Calculated properties

Compound & Space group & Case & Method & Result & measured \\
\hline
niobium gallium carbide MAX phase & P63/mmc & point defect Pb_{Ga}, substitution level 1/8 & DFT-r2SCAN & unit cell dimension a 3.155 Å; c-axis lattice parameter 13.64 Å; average of the 12 shortest interatomic distances from the doping site 3.034 Å; ΔV_atom/V_atom 1.771 % & - \\
Pd2Si & P-62m & - & DFT-r2SCAN & unit cell dimension a 6.471 Å; c-axis lattice parameter 3.501 Å & a = 6.493 Å (Fe2P type) \\
rhombohedral Cd2Zn2Se3Te & R3m & point defect In_{Cd} (site 1 of 2), substitution level 1/8 & DFT-r2SCAN & unit cell dimension a 4.267 Å; c-axis lattice parameter 41.92 Å; average of the 4 shortest interatomic distances from the doping site 2.677 Å; ΔV_atom/V_atom 1.157 % & - \\
monoclinic La3Ir7Cu2 & C2/m & - & DFT-r2SCAN & unit cell dimension a 9.341 Å; b 5.393 Å; c-axis lattice parameter 9.077 Å & - \\
johachidolite (CaAlB3O7) & - & point defect Zn_{Al}, substitution level 1/4 & DFT-HSE06 & unit cell dimension a 7.961 Å; b 11.70 Å; c-axis lattice parameter 4.410 Å; average of the 6 shortest interatomic distances from the doping site 2.011 Å; ΔV_atom/V_atom 1.158 % & - \\
monoclinic Ga2PAs & Cm & point defect O_{P} (site 1 of 2), +2% biaxial strain in the (010) plane (cubic {110}), 25% O substitution & DFT-PBEsol & unit cell dimension a 13.26 Å; b 3.801 Å; c-axis lattice parameter 6.930 Å; average of the 4 shortest interatomic distances from the doping site 2.183 Å; ΔV_atom/V_atom -2.145 % & - \\
rhombohedral ZrGe4SiN8 & R3m & - & DFT-r2SCAN & unit cell dimension a 5.911 Å; c-axis lattice parameter 14.41 Å & - \\
parkerite-type Rh3Bi2Se2 & - & - & DFT-r2SCAN & unit cell dimension a 11.47 Å; b 8.412 Å; c-axis lattice parameter 8.354 Å; cell angle beta (conventional cell) 132.6 ° & a = 11.413, b = 8.368 Å (295 K, synchrotron powder X-ray diffraction, on the paper's own axes) \\
Cd6S5Te & Cm & - & DFT-r2SCAN & unit cell dimension a 15.63 Å; b 4.249 Å; c-axis lattice parameter 10.07 Å & - \\
orthorhombic IrPTe & Pca21 & - & DFT-HSE06 & unit cell dimension a 6.029 Å; b 6.057 Å; c-axis lattice parameter 6.022 Å; density 10.59 g cm⁻³; nearest-neighbor distance averaged over all atoms 2.417 Å; minimum interatomic distance 2.378 Å & - \\
Ba5Al6 & P-6m2 & - & DFT-r2SCAN & unit cell dimension a 6.071 Å; c-axis lattice parameter 11.28 Å & - \\
orthorhombic Mg6CdZnO8 & Cmmm & point defect Sb_{Mg} (site 2 of 2), substitution level 1/12 & DFT-r2SCAN & unit cell dimension a 6.185 Å; b 17.74 Å; c-axis lattice parameter 3.076 Å; average of the 6 shortest interatomic distances from the doping site 2.267 Å; ΔV_atom/V_atom 6.307 % & - \\